When monoclinic Al4Se3S2 (#12) is calculated with r2SCAN, the volume is 19.6 Å³ per atom.
We ran PET-OMat-S (machine-learned potential) on tetragonal PdMoTiHf (#99) and found that its volume is 17.1 Å³ per atom.
Measurements on unstrained Sb2S3 (Pnma) find a volume of 24.16 Å³/atom (diffraction). We ran r2SCAN+D3(BJ) on stibnite (Sb2S3) ([001] axis strained uniaxially by +1%) and found that its volume is 24.7 Å³ per atom.
When rhombohedral LuK2RbBr6 (#146) is calculated with r2SCAN+SOC, the volume is 39.1 Å³ per atom.